Calculated properties

Ga5AlP2Sb4 in C2, no. 5, (001) biaxial strain, ε = -2.4% by B1WC → calculated band gap Eg 1.2 eV
Zn2In2As2SeS in Pm, no. 6, +3.38% shear deformation between [100] and [010] by GGA-PBEsol → calculated band gap Eg 0.0 eV
Rb2InGaAs2O in Cm, at 1 GPa by DD-RSH-CAM → calculated band gap Eg 1.9 eV
TiIrSi in Pnma by rSCAN → calculated band gap Eg 0.0 eV
C9H5N in P-1, no. 2, (001) biaxial strain, ε = -0.75% by non-SCC DFTB+LJ (tight binding) → calculated band gap Eg 3.9 eV
BeHg4Te5 in I-4 by mBJ → calculated band gap Eg 0.6 eV
intermetallic Co4Ga in I4/m, no. 87, (001) biaxial strain, ε = -2.4% by HSE → calculated band gap Eg 0.0 eV
CaZrPb2O6 in P4mm by GGA-PBEsol → calculated band gap Eg 1.0 eV
intermetallic Mg2Sc2Li in I4/mmm, no. 139 by MVS → calculated band gap Eg 0.0 eV
intermetallic WPt4Ag3 in I4/mmm, no. 139, with the lattice vectors of WPt4Cu3 by HSE → calculated band gap Eg 0.0 eV
C12H10Cl2HgN2O4 in P-1, no. 2, at a pressure of 0.5 GPa by HSE12 → calculated band gap Eg 3.8 eV
zirconium tungsten titanium carbide ZrWTi3C5 in R3m, no. 160 by r²SCAN → calculated band gap Eg 0.0 eV
ZrTiSe3Te in Cm, no. 8, (100) biaxial strain, ε = -1% by HSE → calculated band gap Eg 0.0 eV
intermetallic PtNi2Sn4 in R-3m, no. 166 by r²SCAN → calculated band gap Eg 0.0 eV
Fe4As3PSe4 in P-1, no. 2, P-1 atomic arrangement with 50% mixed pairs by HSE → calculated band gap Eg 1.2 eV
barium aluminum titanium oxide BaAl2TiO6 in R32, no. 155 by B3PW91 → calculated band gap Eg 3.3 eV
intermetallic GdScCu4 in Pnnm, no. 58 by r²SCAN → calculated band gap Eg 0.0 eV
intermetallic CoAg4Al3 in Pm, no. 6, with the lattice vectors of CoAg4Cu3 by GGA-PBEsol → calculated band gap Eg 0.0 eV
intermetallic Pt2Al in Pmma, no. 51, (001) biaxial strain, ε = +3% by HSE12s → calculated band gap Eg 0.0 eV
chalcopyrite AgAlSe2 in I-42d, +1% biaxial strain in the (001) plane by AM05 → calculated band gap Eg 1.1 eV; vs experiment: unstrained AgAlSe2 (I-42d): band gap 2.7 eV (powder, diffuse reflectance)
PSe2 in C2, no. 5 by rev-vdW-DF2 (remark: doubtful: it relaxed to a cell whose proportions differ from the given one's by over 8%) → calculated band gap Eg 1.0 eV
Lu2Nb2SiO9 in C2/m, no. 12 by r²SCAN → calculated band gap Eg 0.3 eV
intermetallic La5ZnPb3 in P6_3/mcm, no. 193 by r2SCAN+rVV10 → calculated band gap Eg 0.0 eV
Mg3Zn3S5Se in P1, no. 1, under uniaxial strain of +2.4% in the [100] direction by B3PW91 → calculated band gap Eg 3.9 eV